crystal  symmetry  theory  volume [Å³/atom]  experiment
tetragonal Mo2B  I4/mcm  MACE-MPA-0 (machine-learned potential)  12.0  volume 12.15 Å³/atom (diffraction)
LiLuPdSi  F-43m  DFT-r2SCAN  15.9  -
cubic LiRuSc2  Fm-3m  PET-OMat-S (machine-learned potential)  17.4  -
hexagonal InV2C  P63/mmc  MACE-MPA-0 (machine-learned potential)  13.5  -